First-principles data

We ran r2SCAN+U+rVV10 on monoclinic Ti$_{2}$Te$_{2}$O$_{5}$F$_{5}$ (P2$_{1}$/m) and found that its effective mass of holes at an angle of 11° to [10−1] is 5.2 mₑ and its effective mass of holes at an angle of 4° to [101] is 6.5 mₑ.
Measurements on C6H13NO3 (P-1) find a volume of 8.51 Å³/atom (173 K, diffraction). We ran r2SCAN+rVV10 on triclinic C$_{6}$H$_{13}$NO$_{3}$ (P-1) and found that its cell volume per atom is 7.9 A^3/atom.
In the lab, NiScSb (F-43m) shows a band gap of 0.38 eV (Arrhenius fit of resistivity). When hexagonal NiScSb (P6$_{3}$/mmc) is calculated with r2SCAN, the calculated band gap is 0.00 eV.
We ran r2SCAN on monoclinic Y$_{8}$C$_{3}$O$_{2}$ (C2/m) and found that its number of 4d electrons per yttrium atom in filled states is 1.8, its occupied Y 4d band center relative to the Fermi level is -2.22 eV, its number of 2p electrons per carbon atom in filled states is 3.3, its occupied C 2p band center relative to the Fermi level is -2.20 eV, its number of 2p electrons per oxygen atom in filled states is 4.9 and its occupied O 2p band center relative to the Fermi level is -5.54 eV.
We ran HSE06 on NiCr11S16 (P-1) and found that its calculated band gap is 0.29 eV.
We ran r2SCAN+rVV10 on trigonal ordered K$_{1.5}$Li$_{0.5}$MgCl$_{4}$ (P-3m1) and found that its conduction-band effective mass is 0.46 mₑ.
When monoclinic Zr$_{2}$Hf$_{5}$N$_{2}$ (C2/m) is calculated with r2SCAN (remark: metallic, and in good metals electrons carry most of the heat), the Pugh's ratio B/G is 2.36, the longitudinal sound velocity v$_{L}$ is 4.46 km/s, the transverse elastic wave velocity v$_{t}$ is 2.32 km/s, the average elastic wave velocity v$_{m}$ is 2.60 km/s, the Debye temperature θ$_{D}$ is 294 K and the minimum lattice contribution to the thermal conductivity is 0.73 W m⁻¹ K⁻¹.
We ran r2SCAN+rVV10 on BaBi2 (C2/m) and found that its cell volume per atom is 39.1 A^3/atom.